Simulation summary

- Ir2PtNiGe4 in Pm: PBEsol density of states within about 0.2 eV of the Fermi level 0.218 states/eV per atom
- TiMoTe$_4$ in P2$_1$/m, No. 11, ε$_{biax}$ = -3% in the (001) plane: PBE+D3(BJ) volume 24.3 Å³ per atom
- MnFePtNi$_9$ in P4mm, No. 99: PBEsol formation energy -0.07 eV per atom
- YPb$_2$TaO$_6$ in Amm2, No. 38, ε_[010] = +1.5%, uniaxial: PBE hole mass (harmonic mean over directions) 0.784 m_e, energy relative to the unstrained cell 1.187 meV/atom, uniaxial stress, positive in tension 1.533 GPa
- Li$_4$Fe$_4$As$_3$Bi in P4mm, No. 99: MACE-MPA-0 (machine-learned potential) formation energy -0.32 eV per atom
- CsBiSeTe in Pmm2, No. 25: PBE density 4.404 g/cm³, mean distance to the nearest neighbour 3.074 Å, lattice constant a 4.825 Å, lattice constant b 4.868 Å, lattice constant c 8.806 Å, mean distance from the Bi site to its 4 nearest neighbours 2.955 Å
- ScTaP$_2$ in P$\bar{6}$m2, No. 187, P$\bar{6}$m2 ordering, 30% unlike pairs: PET-MAD-S 1.6 (machine-learned potential) volume 17.3 Å³ per atom
- L10 NiPt in P4/mmm, No. 123: MACE-MPA-0 (machine-learned potential) formation energy -0.09 eV per atom [measured: Pt0.5Ni0.5 (alloy, Fm-3m): formation enthalpy = -9.264 kJ/mol (298 K, solid solution, from solid Pt and Ni)]
- hafnium oxide (HfO$_2$) in P4$_2$/nmc, No. 137: MACE-MPA-0+D3(BJ) (machine-learned potential) volume 11.0 Å³ per atom [measured: HfO2 (P21/c): volume = 11.53 Å³/atom (diffraction)]
- tetragonal perovskite strontium zirconate, ε_[001] = +1.6%, uniaxial: BLYP volume 14.7 Å³ per atom [measured: unstrained SrZrO3 (Pnma): volume = 13.79 Å³/atom (diffraction)]
- MoReTe4 in P-6m2, at 4 GPa: LDA density of states within about 0.2 eV of the Fermi level 0.622 states/eV per atom
- CdZnO$_2$ in P4/mmm, No. 123: AM05 volume 11.6 Å³ per atom
- In2O3 in P3121: RPBE mean electron effective mass 0.13 electron masses [measured: In2O3 (cubic, Ia-3): electron mass = 0.3 m_e]
- PtPdNi$_2$ in C2/m, No. 12, ε_[100] = +2%, uniaxial: BLYP net magnetic moment 0.53 μB per atom
- ScGe$_2$SbS$_5$, two-dimensional (2D) nanosheet, biaxial in-plane strain ε = -2%: PET-MAD-S 1.6 (machine-learned potential) energy relative to the unstrained cell 5.723 meV/atom, mean in-plane stress, positive in tension -3.369 N/m
- WMo in R3, No. 146, +1% strain along [1$\bar{1}$00], no Poisson relaxation: EAM (force field) energy relative to the unstrained cell 2.269 meV/atom, uniaxial stress, positive in tension 4.381 GPa